Computed values

We ran HSE06+D3 on C4H5N3O2 (P1, #1) and found that its lattice parameter a is 4.000 Å, its lattice constant b is 5.689 Å, its lattice parameter c is 6.087 Å, its D_calc is 1.577 g/cm^3, its mean nearest-neighbour (NN) spacing is 1.169 Å and its shortest center-to-vertex distance in the C coordination polyhedron is 1.079 Å. Measurements on it find a = 3.898, b = 5.723, c = 6.267 Å (single crystal, 104.8 K, single-crystal X-ray diffraction, on the paper's own axes).